Crystal; Symmetry; Case; Theory; Remark; Result; expt.
BrPW; -; sheet; DFT-PBE; doubtful; IP 5.89 eV; -
Ge2La2Mg; P4/mbm; -1% axial strain in the [110] direction; DFT-PBEsol; -; "lattice parameter a 7.485 Å; unit cell dimension c 4.469 Å; calculated density 5.934 g cm⁻³; average nearest-neighbor distance 2.846 Å; shortest La–neighbor distance in the first coordination shell 3.085 Å; largest La–ligand distance in the first coordination shell 3.902 Å"; unstrained Ge2La2Mg (P4/mbm): a = 7.591, c = 4.486 Å (powder X-ray diffraction)
AsIMg2; R3m; -; PBE+D3(BJ); doubtful; static dielectric constant ε0 9.9; -
NiPt3Si2V2; Pm; -; DFT (r2SCAN); -; magnetic moment per atom 0.49 μB/atom; -
AlAs2B; I2_12_12_1; -; DFT (r2SCAN); -; largest As–ligand distance in the first coordination shell 2.146 Å; -
LaO6TaTi; Pna2_1; -0.75% (001) biaxial strain; DFT-PBE; doubtful; me* 1.96 m₀; -
Br2CuO2Sr2; I4/mmm; -; r2SCAN+D3(BJ); -; "lattice parameter a 3.973 Å; unit cell dimension c 17.26 Å; calculated density 5.249 g cm⁻³; average nearest-neighbor distance 2.472 Å; shortest Br–neighbor distance in the first coordination shell 3.072 Å; largest Br–ligand distance in the first coordination shell 3.137 Å"; a = 3.991, c = 17.136 Å (single crystal, single-crystal X-ray diffraction)
AgLaO2; R-3m; -; DFT-PBEsol; -; "wavenumber of the lowest-lying optical phonon at the Brillouin zone centre (negative if imaginary) 86.81 1/cm; orientationally averaged electronic relative permittivity εr,∞ 4.923; mean long-wavelength refractive index 2.219; linear birefringence (e-ray index minus o-ray index) -0.077"; -
Cu2NNi2; P4/mmm; +1.6% axial strain in the [110] direction; DFT-PBE; -; highest spin moment of any atom 0.265 μB; -
FeSn2; Fmmm; +1% uniaxial strain along [001]; DFT-PBEsol; -; "lattice parameter a 5.240 Å; unit-cell edge length b 9.082 Å; unit cell dimension c 9.205 Å; calculated density 8.894 g cm⁻³; average nearest-neighbor distance 2.709 Å; shortest Fe–neighbor distance in the first coordination shell 2.620 Å"; -
B2MnNiP2; Pm; -; DFT-PBEsol; -; magnetic moment per atom 0.31 μB/atom; -
cubic perovskite AgO3Ta; -; -2% (001) biaxial strain; CHGNet 0.3.0 (machine-learned potential); without LO-TO splitting; ω_max(Γ) 585 1/cm; -
FeMn2Sb; F-43m; -; DFT (LDA); -; bulk modulus B0 226 GPa; -
CaHfNi10; P6/mmm; -; PET-OMat-S (machine-learned potential); -; volume 13.1 Å3/atom; -
Hg4SSe3; P3m1; +1.2% (0001) biaxial strain; revTPSS; -; calculated energy gap 0.00 eV; -
WPt; P4/mmm; -4.5% uniaxial strain along [110]; DFT-PBE; without LO-TO splitting; ω_max(Γ) 164 1/cm; -
AlCrO5Sr2; Ima2; -; PBE+U; -; "lattice parameter a 14.79 Å; unit-cell edge length b 5.824 Å; unit cell dimension c 5.582 Å"; -
Ba2LaO6Ta; R-3; -2.25% axial strain along [0001] at fixed cross-section; DFT-PBE; -; me* 0.78 m₀; -
Ag3Cu3Sn2; P-6m2; +2.4% axial strain in the [1-100] direction; LAK; -; calculated energy gap 0.00 eV; -
Ca7La; P-6m2; -1% (0001) biaxial strain; SevenNet-0 (machine-learned potential); -; "total energy per atom referenced to zero strain 0.882 meV atom⁻¹; average in-plane stress (tensile positive) -0.341 GPa"; -
C7PbSi4; P-6; -; GFN1-xTB (tight binding); -; mh* (harmonic average over directions) 0.441 m₀; -
CrMnNaO4; Pnma; -; PBE+U; -; volume 10.3 Å3/atom; -
Co6Ge6Ta; P6/mmm; -; DFT (r2SCAN); doubtful: it includes the strain energy of another functional's geometry; ΔHf -0.10 eV/atom; -
CsCl-type RuSi; -; -; RPBE; -; "Poisson's ratio from the Hill-averaged bulk and shear moduli 0.317; longitudinal wave velocity of the polycrystalline aggregate 6.801 km s⁻¹; polycrystalline transverse sound velocity 3.522 km s⁻¹; elastic Debye temperature θD 501.5 K"; -
O4SiSn; P2; -; rigid-ion Morse (force field); -; volume 14.8 Å3/atom; -
Bi3TeSe2; P-3m1; -1.5% biaxial strain in the (0001) plane; PBE+D3(BJ); -; "lattice parameter a 4.229 Å; unit cell dimension c 23.27 Å; calculated density 8.410 g cm⁻³; average nearest-neighbor distance 2.958 Å; shortest Bi–neighbor distance in the first coordination shell 2.872 Å; largest Bi–ligand distance in the first coordination shell 3.382 Å"; unstrained Bi3TeSe2 (telluronevskite, P-3m1): a = 4.264, c = 23.25 Å
CN3V2W2; Pmm2; +2% (001) biaxial strain; PW91; -; "density of electronic states g(E) within roughly 0.2 eV on either side of the Fermi level 0.324 states/eV per atom; total energy per atom referenced to zero strain 18.52 meV atom⁻¹; average in-plane stress (tensile positive) 14.59 GPa"; -
AlGa3InN5; Cm; +3% axial strain in the [100] direction; DFT-PBE; -; "total energy per atom referenced to zero strain 9.797 meV atom⁻¹; stress along the uniaxial loading direction (positive for tension) 8.585 GPa"; -
In4P3As; Cm; -; DFT-PBEsol; -; "Voigt–Reuss–Hill shear modulus 30.82 GPa; Hill Young's modulus EH 79.67 GPa"; -
defect chalcopyrite CdGa2Se4; -; +1% (110) biaxial strain; DFT (r2SCAN); -; "mh* (harmonic average over directions) 0.385 m₀; total energy per atom referenced to zero strain 1.088 meV atom⁻¹; average in-plane stress (tensile positive) 0.764 GPa"; -
O3SrTi; R3m; -; GW (G0W0 from PBE); -; calculated energy gap 3.37 eV; O3SrTi (perovskite): band gap 3.2 eV (approximate value)
AsRu2Te; Pmm2; -; DFT (LDA); -; "calculated density 9.741 g cm⁻³; average nearest-neighbor distance 2.493 Å; lattice parameter a 3.031 Å; unit-cell edge length b 3.610 Å; unit cell dimension c 6.304 Å; mean bond length between the Te site and its 6 nearest neighbours 2.776 Å"; -